silver tantalate (Pm-3m, cubic); r2SCAN meta-GGA; cell volume per atom: 12.4 Å³ per atom [lab value: AgTaO3 (R3c): volume 12.10 Å³/atom (diffraction)]
TiVSi2 (Pmmm, orthorhombic); SCAN; cell volume per atom: 13.7 Å³ per atom
VS2 (P-3m1); PBE+D3(BJ); cell volume per atom: 15.9 Å³ per atom
ordered CdS0.25Se0.25Te0.5 (Pm, monoclinic); rev-vdW-DF2; cell volume per atom: 25.6 Å³ per atom
BaSe2 (Cmcm); DFT (PBEsol); cell volume per atom: 34.0 Å³ per atom [lab value: BaSe2 (C2/c): volume 33.10 Å³/atom (diffraction)]
Sr2Lu2MnO6 (Cmce); PBE+U; cell volume per atom: 15.7 Å³ per atom
TaTiS4 (P-6m2); PBE+D3(BJ); cell volume per atom: 18.6 Å³ per atom
Cu4CdMgSn2S8 (P-42m); PET-OMat-S (machine-learned potential); cell volume per atom: 21.4 Å³ per atom
Na2MnC2O6 (P21/c, monoclinic); PBE+U; cell volume per atom: 13.0 Å³ per atom
KBiZr2O6 (C2/m, monoclinic), +0.75% biaxial strain in the (010) plane; DFT (PBE); cell volume per atom: 18.9 Å³ per atom
Rb3Cl2Br (P-6m2, hexagonal); DFT (PBE); cell volume per atom: 39.4 Å³ per atom
manganese disulphide (Pa-3, cubic); rev-vdW-DF2; cell volume per atom: 13.8 Å³ per atom
ordered GaSe0.5S0.5 (P-6m2, hexagonal); PBE+D4; cell volume per atom: 22.5 Å³ per atom
PdAu (R-3m); DFT (PBEsol); cell volume per atom: 15.7 Å³ per atom
rutile TiO2 (P42/mnm), +1.5% biaxial strain in the (001) plane; GFN1-xTB (tight binding); cell volume per atom: 9.5 Å³ per atom [lab value: unstrained TiO2 (P42/mnm): volume 10.41 Å³/atom (diffraction)]
RuCo4Si10 (C2/m, monoclinic); r2SCAN meta-GGA; cell volume per atom: 12.9 Å³ per atom
ordered K0.5Li0.5TaO3 (R3, rhombohedral); DFT (PBE); cell volume per atom: 12.7 Å³ per atom
NiCoSn2 (P6/mmm, hexagonal); MACE-MPA-0 (machine-learned potential); cell volume per atom: 17.1 Å³ per atom
YPdGa2 (Cmmm, orthorhombic); DFT (PBE); cell volume per atom: 19.9 Å³ per atom
ordered Ir2Ge0.5Si0.5 (P-6m2, hexagonal), at 2.5 GPa; PET-MAD-S 1.6 (machine-learned potential); cell volume per atom: 13.9 Å³ per atom
LaAuO2 (R-3m, rhombohedral), at 10 GPa; SevenNet-l3i5 (machine-learned potential); cell volume per atom: 18.1 Å³ per atom
TiNbN2 (P4/mmm), -1% uniaxial strain along [110]; rev-vdW-DF2; cell volume per atom: 10.2 Å³ per atom
NaNbO3 (Pm-3m); SevenNet-l3i5 (machine-learned potential); cell volume per atom: 12.9 Å³ per atom [lab value: volume 12.24 Å³/atom (diffraction)]
MgAg (R-3m, rhombohedral), -4.5% biaxial strain in the (0001) plane; DFT-LDA; cell volume per atom: 16.3 Å³ per atom [lab value: unstrained MgAg (Pm-3m): volume 16.85 Å³/atom (diffraction)]